With DFT (LDA), we obtain for ZrTa2C3 [C2/m] (remark: doubtful: it includes the strain energy of another functional's geometry) an E_f of -0.78 eV per atom.
With DFT (PBE), we obtain for ZnHgSeTe [R3m] (biaxial ε∥ = -4.5%, (10-10) plane) an E_strained − E_unstrained of 25.45 meV/atom and an average in-plane stress (tensile positive) of -2.957 GPa.
Calculations on Sr2HfZrO6 [P4/mbm] (biaxial ε∥ = -2.4%, (001) plane) with DFT (PBE) yield a cell length a of 5.657 Å, a cell length c of 8.478 Å, a volumetric mass density of 6.620 g/cm3, a ⟨dNN⟩ of 2.177 Å, a smallest first-neighbour distance of hafnium of 2.057 Å and a longest Hf bond length in the first coordination shell of 2.106 Å.
With PET-MAD-S 1.6 (machine-learned potential), we obtain for AlZrN2 [R-3m] an atomic volume of 10.3 Å³/atom.
Calculations on ScNi5 [P6/mmm] (ε_[0001] = -2.4%, uniaxial) with DFT (r2SCAN) yield a density of electronic states g(E) within roughly 0.2 eV on either side of the Fermi level of 0.766 states/eV per atom, a DOS spin polarization near EF of -54.97 % and a maximum local spin moment of 0.503 μB.
Calculations on Hg7S6Se [Imm2] with Stillinger-Weber (force field) yield an atomic volume of 25.5 Å³/atom.
Calculations on BiFe2AlO6 [R3] with MACE-MPA-0 (machine-learned potential) yield a shear modulus (VRH average) of 60.48 GPa, an E_Hill of 160.6 GPa, a c11 of 262.4 GPa, a c12 of 128.8 GPa, a c13 of 99.37 GPa and a c33 of 227.9 GPa.
In the lab, PbS0.5Se0.5 (alloy, Fm-3m) shows a band gap of 0.33 eV (300 K). Calculations on Pb2SSe [P4mm] with HSE06@PBE yield a theoretical VBM–CBM gap of 0.70 eV.
With GFN1-xTB (tight binding), we obtain for In2GaAlAs4 [R3m] (ε_[0001] = -0.75%, uniaxial) an atomic volume of 24.5 Å³/atom.
With PET-OMat-S (machine-learned potential), we obtain for GeSi2O6 [C222] an atomic volume of 14.9 Å³/atom.
Measurements on ZrTe (P63/mmc) find a = 3.953, c = 6.647 Å (NiAs type). With DFT (PBE), we obtain for NiAs-type ZrTe [P63/mmc] a cell length a of 3.756 Å, a cell length c of 7.927 Å, a volumetric mass density of 7.505 g/cm3 and a ⟨dNN⟩ of 2.938 Å.
Calculations on BaSr2Sn3O6 [C2] (at the lattice parameters of BaSr2Co3O6) with DFT (LDA) yield a ⟨dNN⟩ of 2.114 Å and a mean distance d_avg of the 4 nearest atoms from the Sn site of 2.052 Å.
With DFT (PBEsol), we obtain for Sr2CaTi3O9 [P4/mmm] an E_f of -3.23 eV per atom.
Calculations on In4PAs3 [I212121] with DFT (PBEsol) yield a relative energy vs. P-4m2 ordering of -0.956 meV/atom.
With DFT (PBE), we obtain for VAl3O6 [R3] (biaxial ε∥ = -2%, (0001) plane) a maximum local spin moment of 1.473 μB and an average in-plane stress (tensile positive) of -10.16 GPa.
With rev-vdW-DF2, we obtain for Si3GeSn2 [P3m1] an atomic volume of 25.5 Å³/atom.